DFT results

According to DFT-LDA, NaCuSn (P63/mmc) has a calculated electronic band gap of 0.00 eV.

At the GGA-PBEsol level, a freestanding sheet of TiTaS2Te2 (isotropic in-plane strain of -2%) shows a calculated electronic band gap of 0.00 eV.

According to HSE, a freestanding sheet of PbTiBr6 (+0.8% uniaxial strain along the shortest lattice vector) has a calculated electronic band gap of 2.37 eV.

According to GGA-PBEsol, rutile TiO2 (P42/mnm) (+2% uniaxial strain along [100]) has a calculated electronic band gap of 1.88 eV. Measurements on unstrained TiO2 (rutile, P42/mnm) find a band gap of 3.03 eV.

According to SCAN, Ti2W2AlC3 (P3m1) (+1.5% biaxial strain in the (0001) plane) has a calculated electronic band gap of 0.00 eV.

At the GGA-PBE level, Co2Ni3CuAl6 (Cm) (uniaxially strained by -4.5% along [001], zero transverse strain) shows a calculated electronic band gap of 0.00 eV.

At the r2SCAN+rVV10 level, PbFe2SnO6 (Fm-3m) shows a calculated electronic band gap of 0.00 eV.

At the LAK level, ordered PbTe0.5S0.5 (R-3m) shows a calculated electronic band gap of 1.04 eV.